Simulation summary

[DFT-r2SCAN] Y3Mg2C (space group Cmmm): volume per atom = 24.9 Å³/atom
[DFT-r2SCAN] Ni5InP (space group P4/mmm): volume per atom = 12.1 Å³/atom
[DFT-r2SCAN] Ni3Pt (space group Cmmm): volume per atom = 11.9 Å³/atom
[DFT-r2SCAN] MgPd4Ag3 (space group I4/mmm): volume per atom = 15.9 Å³/atom
[DFT-r2SCAN] LiAgF2 (space group C2/m): volume per atom = 11.3 Å³/atom
[r²SCAN+rVV10] K3NdAs2S8 (space group C2/c): volume per atom = 27.2 Å³/atom; vs observed: volume = 27.57 Å³/atom (180 K, diffraction)
[r²SCAN+rVV10] RhGeTe4 (space group Cmc21): volume per atom = 28.3 Å³/atom
[DFT-r2SCAN] LuYO3 (space group C2): volume per atom = 14.4 Å³/atom
[r²SCAN+rVV10] Ra6Te5S (space group C2/m): volume per atom = 45.0 Å³/atom
[DFT-r2SCAN] NbV2Rh (space group P42/mmc): volume per atom = 14.7 Å³/atom
[DFT-r2SCAN] NaBaCuO2 (space group P2/c): volume per atom = 16.8 Å³/atom
[r²SCAN+rVV10] K2ThS3 (space group C2/m): volume per atom = 28.6 Å³/atom
[DFT-r2SCAN] HoNi10Si2 (space group P4/nmm): volume per atom = 11.6 Å³/atom; vs observed: volume = 11.98 Å³/atom (diffraction)
[r²SCAN+rVV10] Rb3AlS3 (space group C2/m): volume per atom = 30.7 Å³/atom
[DFT-r2SCAN] CrCoRu (space group P21/m): volume per atom = 12.4 Å³/atom
[DFT-r2SCAN] LaZrN2 (space group R-3m): volume per atom = 14.6 Å³/atom
[r²SCAN+rVV10] ordered Ca4Sb0.5As2.5 (space group I-4): volume per atom = 25.8 Å³/atom
[r²SCAN+rVV10] KHfS3 (space group C2/c): volume per atom = 25.8 Å³/atom
[DFT-r2SCAN] Heusler Ni2VAl: volume per atom = 11.9 Å³/atom
[DFT-r2SCAN] Ca3ZnAl3Sn2 (space group P-62m): volume per atom = 23.2 Å³/atom
[r²SCAN+rVV10] CsAgCuCl4 (space group P21/m): volume per atom = 26.3 Å³/atom
[DFT-r2SCAN] ScCu3 (space group Pmmn): volume per atom = 13.9 Å³/atom
[DFT-r2SCAN] SrAuSn (space group Pnma): volume per atom = 26.5 Å³/atom; vs observed: volume = 25.91 Å³/atom (diffraction)
[r²SCAN+rVV10] Cs2K2OBr2 (space group I4/mmm): volume per atom = 34.5 Å³/atom
[DFT-r2SCAN] AgMgF4 (space group P21/c): volume per atom = 12.5 Å³/atom
[r²SCAN+rVV10] CaZrSe3 (space group P63/mmc): volume per atom = 26.6 Å³/atom
[r²SCAN+rVV10] TlZnAsSe3 (space group P21/m): volume per atom = 25.7 Å³/atom
[r²SCAN+rVV10] Cs3SiS3 (space group C2/m): volume per atom = 33.7 Å³/atom
[r²SCAN+U] Sr2U2O7 (space group Imma): volume per atom = 16.1 Å³/atom
[r²SCAN+rVV10] C6H14F4N2O2Zr (space group P-1): volume per atom = 8.7 Å³/atom
[r²SCAN+rVV10] Ba7AgGa5Se15 (space group P31c): volume per atom = 29.0 Å³/atom
[DFT-r2SCAN] La4Co2Ni (space group I-42d): volume per atom = 24.1 Å³/atom